LDA gives InGaAsSb in P3m1 a mean atomic volume of 27.8 Å^3/atom.

rev-vdW-DF2 predicts that MoWS4 in P-6m2 has a mean atomic volume of 17.9 Å^3/atom.

PBEsol predicts that Cd4TeSeS2 in Cm has a mean atomic volume of 27.8 Å^3/atom.

PBEsol gives Fe₆PtNi in P4/mmm (-0.75% biaxial strain in the (110) plane) a mean atomic volume of 11.7 Å^3/atom.

PBEsol gives Cd₃SeTe₂ in Imm2 (at 8 GPa) a mean atomic volume of 27.9 Å^3/atom.

PET-MAD-S 1.6 (machine-learned potential) predicts that Ru₃Ga₄ in C2/m (+1% biaxial strain in the (100) plane) has a mean atomic volume of 16.4 Å^3/atom.

PBEsol gives L12 Ni3Pd in Pm-3m (no spin) a mean atomic volume of 11.5 Å^3/atom.

MACE-MPA-0 (machine-learned potential) gives tetragonal zircon BiVO4 in I41/amd a mean atomic volume of 14.8 Å^3/atom. Measurements on BiVO4 (I41/amd) find a volume of 14.63 Å³/atom (diffraction).

PBEsol predicts that Mg₂Si (dimagnesium silicide) in Fm-3m has a mean atomic volume of 21.1 Å^3/atom. Experimentally, it has a volume of 21.34 Å³/atom (diffraction).

PBE+D3(BJ) gives Nb₂SSe₂Te in P3m1 a mean atomic volume of 21.5 Å^3/atom.

LDA gives Y₃PbC in Pm-3m a mean atomic volume of 22.3 Å^3/atom.

r²SCAN gives Ga₂SbAs in P-4m2 a mean atomic volume of 25.8 Å^3/atom.

GFN1-xTB (tight binding) predicts that pilsenite (Bi4Te3) in R-3m (-1.5% biaxial strain in the (0001) plane) has a mean atomic volume of 31.1 Å^3/atom. In the lab, unstrained Bi4Te3 (R-3m) shows a volume of 34.22 Å³/atom (diffraction).

PBEsol gives GeSn₂N₄ in P2₁/m (at 5 GPa) a mean atomic volume of 14.6 Å^3/atom.

PET-OMat-S (machine-learned potential) predicts that B2 NiTi has a mean atomic volume of 13.6 Å^3/atom. In experiments on NiTi (P21/m), the volume is 13.70 Å³/atom (diffraction).

PET-OMat-S (machine-learned potential) predicts that Sr2FeO3Cl in P4/nmm (+1.5% uniaxial strain along [110]) has a mean atomic volume of 16.6 Å^3/atom. In experiments on unstrained Sr2FeO3Cl (P4/nmm), the volume is 15.72 Å³/atom (diffraction).

PBEsol gives RbBSe3 in P21/c (+0.8% biaxial strain in the (100) plane) a mean atomic volume of 26.6 Å^3/atom. Measurements on unstrained RbBSe3 (P21/c) find a volume of 26.77 Å³/atom (diffraction).

PET-OMAD-S (machine-learned potential) gives LuCu5 in F-43m a mean atomic volume of 13.6 Å^3/atom.

PBEsol gives HfZr₂TiN₄ in Cmme a mean atomic volume of 11.1 Å^3/atom.

PBEsol predicts that MnFePdNi₅ in Immm (+1.2% biaxial strain in the (010) plane) has a mean atomic volume of 11.5 Å^3/atom.

LDA predicts that Hf₇ZrC₈ in C2/m (at 2.5 GPa) has a mean atomic volume of 11.9 Å^3/atom.

PBEsol gives marcasite-type OsAs₂ (+0.5% biaxial strain in the (010) plane) a mean atomic volume of 17.0 Å^3/atom. In the lab, unstrained OsAs2 (Pnnm) shows a volume of 16.82 Å³/atom (diffraction).

PET-MAD-S 1.6 (machine-learned potential) gives Ge₅C in P-62m (-1% biaxial strain in the (0001) plane) a mean atomic volume of 18.3 Å^3/atom.

rev-vdW-DF2 gives ε-molybdic anhydride a mean atomic volume of 12.8 Å^3/atom. In experiments on MoO3 (Pnma), the volume is 12.68 Å³/atom (293 K, diffraction).